{"formula": "MnNi3", "sg": "Pm-3m, no. 221", "case": "using the MnPt3 cell parameters", "experiment": "unstrained MnNi3 (ordered fcc, Pm-3m): band gap 0 eV (metallic, no gap)", "xc": "DFT (PBE)", "theoretical VBM–CBM gap [eV]": 0.00}
{"formula": "AgCuO2", "sg": "C2/m, no. 12", "case": "biaxially strained by -3% in the (001) plane", "xc": "PBE+rVV10L", "theoretical VBM–CBM gap [eV]": 0.00}
{"formula": "Ge3Si3N8", "sg": "P-6, no. 174", "case": "biaxially strained by +1% in the (0001) plane", "xc": "HSE06@PBE", "theoretical VBM–CBM gap [eV]": 4.53}
{"formula": "Ru2AsS", "sg": "Pmm2", "case": "on the lattice of Ru2PS", "xc": "revPBE", "theoretical VBM–CBM gap [eV]": 0.00}
{"formula": "α-GeTe", "sg": "R3m", "case": "+1.2% uniaxial strain along [0001]", "experiment": "unstrained GeTe (distorted rock salt, R3m): band gap 0.6 eV", "xc": "HSE06@PBE", "remark": "doubtful: the step to a band edge, which was taken from another method's bands, may not hold here", "theoretical VBM–CBM gap [eV]": 0.64}
{"formula": "β-Si3N4", "case": "under uniaxial strain of +2.25% in the [0001] direction, other dimensions fixed", "experiment": "unstrained Si3N4 (amorphous): band gap 5.0 eV (approximate value)", "xc": "HSE06@PBE", "theoretical VBM–CBM gap [eV]": 5.25}
{"formula": "BaSrTiSnO6", "sg": "F-43m, no. 216", "case": "biaxially strained by -3% in the (001) plane", "xc": "HSE06+D3(BJ)-ATM", "theoretical VBM–CBM gap [eV]": 5.11}
{"formula": "zinc-blende CuCl", "sg": "F-43m", "case": "-1.5% biaxial strain in the (110) plane", "experiment": "unstrained CuCl (F-43m): band gap 3.4 eV (direct)", "xc": "DFT (PBE)", "theoretical VBM–CBM gap [eV]": 0.54}
{"formula": "OsRuAl4", "sg": "C2/m", "xc": "DFT (PBEsol)", "remark": "doubtful: the gap is so narrow that the bands may be crossed or inverted", "theoretical VBM–CBM gap [eV]": 0.02}
{"formula": "NbWSe4", "case": "freestanding sheet, biaxial strain ε_∥ = +1.5%", "xc": "GFN1-xTB (tight binding)", "theoretical VBM–CBM gap [eV]": 0.00}
{"formula": "CdHgZn2S4", "sg": "P3m1", "xc": "HSE06 hybrid DFT", "theoretical VBM–CBM gap [eV]": 1.69}
{"formula": "anatase HfO2", "experiment": "HfO2 (amorphous): band gap 5.7 eV (electron energy loss spectroscopy)", "xc": "GW (G0W0 from PBE)", "theoretical VBM–CBM gap [eV]": 6.29}